Calculated properties

crystal & symmetry & case & theory & volume [Å³ per atom] & experimental value \\
\hline
ZnCd2STe2 & P3m1 & - & PBEsol & 29.0 & - \\
CaMgSbCl & R$\bar{3}$m & - & vdW-DF3-opt1 & 26.4 & - \\
SrCa$_{2}$LaNi & P4/mmm & -1.5% equibiaxial strain in (100) & HSE06 & 36.2 & - \\
Ba$_{3}$SiSe$_{2}$S$_{2}$O & Cm & - & LDA & 27.5 & - \\
CaZnGe$_{2}$ & R$\bar{3}$m & - & r2SCAN+D3(BJ)+SOC & 20.5 & - \\
Mg$_{2}$ScPd$_{2}$ & C2/m & +0.8% [001] uniaxial strain & HSE06 & 17.7 & - \\
SrAg$_{2}$PbS$_{4}$ & I$\bar{4}$2m & +0.75% [100] uniaxial strain & PET-MAD-S 1.6 (machine-learned potential) & 23.8 & - \\
FrCsKLaI$_{6}$ & F$\bar{4}$3m & - & PBE0 & 55.3 & - \\
CaMgTe$_{2}$ & R$\bar{3}$m & - & r2SCAN0 & 29.1 & - \\
HfTi$_{3}$CN & Amm2 & - & HISS & 13.2 & - \\
Ag2ZnSnS2Te2 & Fmm2 & - & PBEsol & 26.4 & - \\
Sn$_{2}$GeSe$_{3}$ & P3m1 & -0.8% equibiaxial strain in (11$\bar{2}$0) & MACE-MPA-0 (machine-learned potential) & 25.6 & - \\
ordered Ga$_{0.4}$Al$_{0.6}$P & R3m & external pressure of 4 GPa & LDA & 19.2 & - \\
Sn$_{2}$InN & R3m & - & HSE06 & 21.0 & - \\
Mn$_{3}$FeAg$_{2}$Al$_{6}$ & I4mm & - & PET-OMat-S (machine-learned potential) & 14.1 & - \\
Sn$_{3}$Pb$_{3}$S$_{2}$Se$_{4}$ & C2 & -0.5% equibiaxial strain in (010) & r²SCAN & 27.7 & - \\
TiMoGeC$_{3}$ & P3m1 & -1.6% equibiaxial strain in (0001) & PBEsol & 12.3 & - \\
L12 NbIr$_{3}$ & - & +1% [111] uniaxial strain & PET-OMAD-S (machine-learned potential) & 14.7 & unstrained NbIr3 (Pm-3m): volume 14.72 Å³/atom (diffraction) \\
MnRh$_{2}$Ga & Fm$\bar{3}$m & - & MACE-MPA-0 (machine-learned potential) & 14.0 & - \\
CaO$_{3}$ & Aea2 & - & LDA & 11.4 & - \\
Ga$_{3}$AlNAs$_{3}$ & Pm & - & MACE-MPA-0+D3(BJ) (machine-learned potential) & 19.1 & - \\
Sr$_{3}$Ag$_{2}$Sn$_{2}$P$_{4}$ & P$\bar{3}$m1 & - & AM05 & 24.1 & - \\
AgAsO$_{3}$ & C2/m & - & HISS & 12.0 & AgAsO3 (Pca21): volume 13.57 Å³/atom (diffraction) \\
SnSi$_{2}$ & I4$_{1}$/amd & -0.8% equibiaxial strain in (110) & PET-MAD-S 1.6 (machine-learned potential) & 24.4 & - \\
CaZrBi$_{2}$ & R$\bar{3}$m & -1.2% [1$\bar{1}$00] uniaxial strain & PET-OMat-S (machine-learned potential) & 30.3 & - \\
La$_{2}$AsS & P4/mmm & - & LDA & 26.0 & - \\
Ga4NSb3 & Pmm2 & - & HSEsol & 22.8 & - \\
Cd2Mg4S5Se & R3m & - & LDA+U & 23.2 & - \\
Ba$_{2}$ScTiO$_{6}$ & Fm$\bar{3}$m & - & TM & 13.7 & - \\
Nb$_{2}$Pt & P4/nmm & - & r²SCAN & 17.2 & - \\
WVC2 & Pmm2 & - & HISS & 9.6 & - \\
Al$_{3}$BAs$_{3}$Sb & P3m1 & - & OFR2 & 22.0 & - \\